| compound | symmetry | system | method | remark | maximum local spin moment [μB] | experiment |
|---|---|---|---|---|---|---|
| Ca3 Mn1 N3 | Cmcm, No. 63 | - | DFT (PBEsol) | - | 1.363 | - |
| Rb2 Se5 V1 | C2, No. 5 | - | r2SCAN meta-GGA | not the ground state | 1.045 | - |
| Cs3 F7 Mn1 | P4/mbm, No. 127 | - | DFT (PBEsol) | - | 2.488 | - |
| D019 Fe3Ga | - | manganese-on-iron substitution (Mn_Fe), on 1 of 18 sublattice sites | optPBE-vdW | - | 2.749 | - |
| Sr2FeAlO6 | P4/mmm | Zn substituting for Al, 1 in 4 | DFT (PBEsol) | - | 2.350 | - |
| WVO4 | I41md | (110) surface, 4.7 Å film | HSE06 hybrid DFT | - | 1.476 | - |
| Co6 Fe1 Pd1 | P3m1, No. 156 | - | HSE12 | - | 3.100 | - |
| (10-11)-oriented O12 Ti6 W1 surface | R-3, No. 148 | film thickness 11.3 Å | r2SCAN meta-GGA | doubtful | 0.444 | - |
| Al1 Fe1 Ni1 Ti1 | F-43m, No. 216 | neutral nickel vacancy (V_Ni), 32-atom simulation cell | r²SCAN+rVV10 | doubtful: the cell, or its vacuum, may be too small for this result | 1.392 | - |
| Br6 Cu2 Mo1 | R-3, No. 148 | atomically thin sheet, 1-layer | HSE03 | - | 1.795 | - |
| Al5 As6 In1 | R3, No. 146 | neutral arsenic vacancy (V_As) (site 4 of 4), 24-atom simulation cell | MS1 | - | 0.065 | - |
| Cu4 Ni5 | I4/mmm, No. 139 | - | DFT (PBEsol) | doubtful | 0.122 | - |
| Sr2FeAuO6 | R-3 | (11-20) surface, 5.6 Å film | HSEsol | not the ground state | 2.693 | - |
| Mo2 S3 Se3 W1 | P3m1, No. 156 | neutral sulfur-on-molybdenum antisite (S_Mo) (next to 3 S and 3 Se), 36-atom simulation cell | DD-RSH-CAM | - | 0.274 | - |
| (110)-oriented Ge4 Mn1 Se5 surface | I4, No. 79 | film thickness 12.3 Å | DFT (PBEsol) | - | 4.084 | - |
| Ca1 Ga4 O7 | C2/c, No. 15 | ruthenium-on-gallium substitution (Ru_Ga) (site 2 of 2), on 1 of 16 sublattice sites | r²SCAN+rVV10 | doubtful: differences from other cells or methods may come from unequal k-meshes, smearings or other settings | 0.600 | - |
| La4Ti3O12 | R-3 | Mo substituting for Ti (site 2 of 2), 1 in 6 | BLYP | doubtful: differences from other cells or methods may come from unequal k-meshes, smearings or other settings | 1.239 | - |
| Np1 O5 Se1 | - | atomically thin sheet | LDA+U | - | 0.753 | - |
| (001)-oriented Co1 Cr2 Se4 surface | C2/m, No. 12 | film thickness 10.9 Å | HISS | doubtful: the cells may differ in a second way, such as a distortion that only some of them made, so their differences needn't come from the stated change | 3.188 | - |
| Co2 Fe1 In1 N1 | P4/mmm, No. 123 | - | HSE06 hybrid DFT | - | 2.447 | - |
| potassium hexafluorouranate(IV) | P-62m, No. 189 | (10-10) facet, film thickness 22.7 Å | r2SCAN meta-GGA | - | 1.698 | - |
| (100)-oriented sodium trifluorocuprate surface | Pnma, No. 62 | film thickness 5.6 Å | r²SCAN+D3(BJ) | - | 0.771 | - |
| Br2 Fe1 H4 O2 | C2/m, No. 12 | - | TASK | - | 3.713 | - |
| Ir1 La6 O12 | R-3, No. 148 | - | DFT-LDA | - | 1.490 | - |
| Sb2 Se2 Te1 | R-3m, No. 166 | nickel-on-antimony substitution (Ni_Sb), on 1 of 26 sublattice sites | RS-DDH | - | 1.375 | - |
| double perovskite Ba2MoNiO6 | Fm-3m | - | r2SCAN meta-GGA | not the ground state | 1.704 | ordered moment = 2.04 μB (for Ni, by neutron diffraction, on a powder) |
| MgVN2 | R-3m | (11-20) surface, 5.8 Å film | HSE06 hybrid DFT | - | 0.963 | - |
| Fe2Rh3Cu | P-3m1 | (10-10) surface, 3.6 Å film | DFT (PBEsol) | doubtful: the cell's symmetry or starting geometry may have kept it from a lower structure | 3.213 | - |
| Cs6 O1 Te2 | Fm-3m, No. 225 | arsenic-on-tellurium substitution (As_Te), with 25% arsenic | PBEsol+SOC | doubtful: differences from other cells or methods may come from unequal k-meshes, smearings or other settings | 0.323 | - |
| Hf1 I6 Ti1 | P-31m, No. 162 | - | HSE06 hybrid DFT | doubtful: the cells may differ in a second way, such as a distortion that only some of them made, so their differences needn't come from the stated change | 0.711 | - |
| H2 Li1 Na1 S2 | C2, No. 5 | arsenic-on-sulfur substitution (As_S), on 1 of 8 sublattice sites | PBEsol+D3 | doubtful: the result may have an error that comes from the set-up or the analysis | 0.660 | - |
| (11-20)-oriented La2 O6 V1 Zn1 surface | R-3, No. 148 | film thickness 5.6 Å | DFT-LDA | - | 0.994 | - |